Formula & Space group & System & Functional & Remark & Result & measured \\
\hline
C3NbTa2 & Immm & (010) surface, 4.5 Å thick film & DFT-PBE & - & surface energy 1.66 J/m² & - \\
S & Pm-3m & - & MACE-MPA-0 (machine-learned potential) & - & volume 17.3 Å³ per atom & S (Fddd): volume 25.52 Å³/atom (diffraction) \\
rock-salt PbS & - & (001) surface, 17.7 Å thick film & HSE06@PBE & - & electron affinity 3.26 eV & PbS (Fm-3m): electron affinity 4.6 eV (300 K) \\
CuBi & P63/mmc & (11-20) surface, 8.7 Å film & PBE+D3 & - & surface energy 0.90 J/m² & - \\
Cd3Se2Te & P3m1 & (11-20) surface, 6.6 Å thick film & DFT-PBEsol & - & surface energy 0.32 J/m² & - \\
TaNb3S4Se4 & P3m1 & - & r2SCAN+D3(BJ) & - & formation energy -1.11 eV per atom & - \\
AsGaInN & P3m1 & (11-20) surface, 3.7 Å thick film & PBE+D3(BJ) & - & ionization energy 5.21 eV & - \\
K3NbO8 & I-42m & neutral O vacancy (VO) (5-fold site), 24-atom host supercell, chemical potentials taken from the elemental phases & DFT-PBEsol & - & formation energy 0.00 eV & - \\
ordered Mg0.4Zn0.6S & R3m & (11-20) surface, 5.8 Å thick film & DFT-PBEsol & - & ionization energy 6.10 eV & - \\
Br3Cl3Rb2Sn & Fmm2 & - & DFT-HSE06 & doubtful & theoretical widest gap near the Fermi level 2.847 eV & Br3Cl3Rb2Sn (alloy, Fm-3m): optical gap 3.14 eV (diffuse reflectance) \\
Ba2HfO9SrTi2 & Cmmm & - & rSCAN & doubtful: it includes the strain energy of another functional's geometry & formation energy -3.54 eV per atom & - \\
HfTe2 & - & neutral Te vacancy (VTe) in a sheet, periodic cell with 36 atoms & DFT-PBEsol & - & work function 4.61 eV & - \\
ordered W0.5Mo0.5S2 & Pmmn & - & rev-vdW-DF2 & - & formation energy -1.01 eV per atom & - \\
beta-CSi & - & - & HSE06@PBE & - & theoretical band gap 2.26 eV & band gap 2.3 eV \\
AlAs3BiIn3 & Amm2 & substitutional Si impurity at the Bi site (SiBi), 1/4 substitution & PET-OMat-S (machine-learned potential) & - & substitution energy 0.11 eV & - \\
InAl2P2As & Imm2 & (100) surface, 4.0 Å film & DFT-PBEsol & - & ionization energy 5.69 eV & - \\
ordered NbAs0.5P0.5 & Imm2 & neutral As antisite on the Nb site (AsNb) (next to 2 As and 4 P), 36-atom host supercell, chemical potentials taken from the elemental phases & DFT (LDA) & doubtful: it includes the strain energy of another functional's geometry & formation energy 3.58 eV & - \\
GeSi11 & P3m1 & - & DFT-r2SCAN & - & theoretical widest gap near the Fermi level 0.518 eV; theoretical gap between filled and empty levels 0.518 eV & - \\
GeSc2TeS3 & Imm2 & - & MACE-MPA-0 (machine-learned potential) & - & formation energy -1.12 eV per atom & - \\
MgO3Zn2 & R3 & substitutional In impurity at the Zn site (InZn) (site 2 of 2), 1/8 substitution & DFT-PBE & - & theoretical widest gap near the Fermi level 1.180 eV; theoretical gap between filled and empty levels 0.000 eV & MgO3Zn2 (alloy, P63mc): band gap 3.99 eV (film, optical transmission) \\
AlGa2P2Sb & P3m1 & (11-20) surface, 8.1 Å thick film & DFT-PBE & - & electron affinity 4.06 eV & - \\
CoPtSi2 & P2_1 & - & DFT-PBEsol & - & volume 12.4 Å³ per atom & - \\
GaN & - & (10-10) surface, 5.6 Å thick film & HSE06@PBE & - & ionization energy 6.58 eV & GaN (P63mc): ionisation energy 7.5 eV (p-type; sum of electron affinity and band gap) \\
wurtzite AlN & P63mc & Mg substituting for Al, 1 in 18 & DFT-r2SCAN & - & theoretical widest gap near the Fermi level 4.609 eV; theoretical gap between filled and empty levels 0.000 eV & undoped AlN (wurtzite, P63mc): band gap 6.2 eV (298 K) \\
B4N3P & P3m1 & (11-20) surface, 4.0 Å thick film & DFT (LDA) & - & ionization energy 5.20 eV & - \\
ordered SnS0.5Se0.5 & Pmc2_1 & atomically thin sheet, 2-layer-thick film & rev-vdW-DF2 & - & cleavage energy 0.50 J/m² & - \\
Ge5Sn & P3m1 & neutral Sn vacancy (VSn), periodic cell with 24 atoms & DFT (LDA) & - & density of states within about 0.4 eV of the Fermi level 0.240 states/eV per atom & - \\
BaPb & Cmcm & - & PET-OMat-S (machine-learned potential) & - & volume 43.0 Å³ per atom & - \\
hcp Ag & P6_3/mmc & substitutional B (BAg), 1/36 substitution & DFT-PBEsol & doubtful & substitution energy 2.83 eV & - \\
CoAu & P4/mmm & - & DFT-PBEsol & - & magnetic moment 0.86 μB per atom & - \\
corundum-type V2O3 & R-3c & - & DFT-PBE & - & lattice constant a 4.859 Å; lattice constant c 14.33 Å; density 5.096 g/cm³; mean distance to the nearest neighbour 1.972 Å; shortest distance between two atoms 1.972 Å & a = 4.952, c = 14.005 Å (corundum, 298 K), density 4.87 g/cm³ (corundum, given as specific gravity) \\
MnNiO6Ti2 & R3 & neutral interstitial H atom (H_i), periodic cell with 40 atoms & DFT-PBE & - & largest shift of a host atom 0.200 Å & - \\